{"formula": "LaBa2SbO6", "sg": "R-3", "case": "-0.5% (0001) biaxial strain", "lab value": "unstrained LaBa2SbO6 (R-3): static permittivity = 15.8 (polycrystal, resonant modes of a filled microwave cavity)", "xc": "GGA-PBEsol", "static dielectric constant": 24.0}
{"formula": "3R-copper indium oxide", "case": "uniaxially strained by -1.5% along [1-100], zero transverse strain", "xc": "GGA-PBEsol", "remark": "doubtful", "static dielectric constant": 8.6}
{"formula": "bismuth niobate", "sg": "I4_1/amd", "lab value": "BiNbO4 (Pnna): static permittivity = 41.5 (ceramic, microwave, with 0.4 wt% B2O3 sintering aid, sintered 960 C)", "xc": "GGA-PBEsol", "static dielectric constant": 88.0}
{"formula": "Tl3AsS3", "sg": "R3m", "xc": "GGA-PBEsol", "remark": "doubtful", "static dielectric constant": 25.6}
{"formula": "Ta3LiO8", "sg": "P2_1/c", "xc": "r2SCAN meta-GGA", "static dielectric constant": 27.5}
{"formula": "vacancy-ordered double perovskite Rb2PtCl6", "sg": "Fm-3m", "case": "+1% biaxial strain in the (001) plane, other dimensions held", "xc": "r2SCAN meta-GGA", "static dielectric constant": 5.8}
{"formula": "ULa6O12", "sg": "R-3", "case": "+0.5% (0001) biaxial strain", "xc": "GGA-PBEsol", "static dielectric constant": 18.1}
{"formula": "ordered In0.25Al0.75N", "sg": "Pm", "case": "+3% (001) biaxial strain", "xc": "GGA-PBEsol", "static dielectric constant": 10.1}
{"formula": "Cs2SiH6", "sg": "Fm-3m", "xc": "DFT-LDA", "static dielectric constant": 6.1}
{"formula": "Cs6H2ClF3", "sg": "Cm", "xc": "GGA-PBEsol", "static dielectric constant": 11.7}
{"formula": "TlBa2SbO6", "sg": "R-3", "xc": "r2SCAN meta-GGA", "remark": "doubtful", "static dielectric constant": 21.7}
{"formula": "SnCaSb2O8", "sg": "C2/m", "xc": "GGA-PBEsol", "remark": "doubtful: it relaxed to a cell whose proportions differ from the given one's by over 8%", "static dielectric constant": 12.8}
{"formula": "LiNbO3-type lithium tantalate", "lab value": "static permittivity = 43 (trigonal, single crystal)", "xc": "GGA-PBEsol", "static dielectric constant": 40.4}
{"formula": "Fr2AsOF5", "sg": "I4mm", "xc": "GGA-PBEsol", "remark": "doubtful: the cell isn't fully relaxed", "static dielectric constant": 5.9}
{"formula": "Al3CuP2Se2", "sg": "P-4m2", "xc": "GGA-PBEsol", "remark": "doubtful", "static dielectric constant": 10.3}
{"formula": "La2WO6", "sg": "Pmn21", "case": "-1.5% biaxial strain in the (001) plane", "xc": "r2SCAN meta-GGA", "static dielectric constant": 21.3}
{"formula": "2H-CuGaO2", "sg": "P63/mmc", "case": "+2% uniaxial strain along [0001]", "xc": "GGA-PBEsol", "static dielectric constant": 10.8}
{"formula": "Cd2Li2KRbTe4", "sg": "C222", "xc": "GGA-PBEsol", "static dielectric constant": 12.7}
{"formula": "Zn2CdMgSe2S2", "sg": "Cm", "xc": "r2SCAN meta-GGA", "static dielectric constant": 8.6}
{"formula": "LiH3N3C3S3Cl", "sg": "R3m", "xc": "GGA-PBEsol", "static dielectric constant": 17.4}
{"formula": "TaZrYO6", "sg": "P-31c", "xc": "GGA-PBEsol", "static dielectric constant": 25.5}
{"formula": "ScGaO3", "sg": "R-3", "xc": "GGA-PBEsol", "static dielectric constant": 16.2}
{"formula": "Cs2SCl4Br2", "sg": "I4/mmm", "xc": "GGA-PBEsol", "static dielectric constant": 8.0}
{"formula": "Ag2LiRbSe2", "sg": "C2/m", "xc": "r²SCAN+D3(BJ)-ATM", "static dielectric constant": 8.6}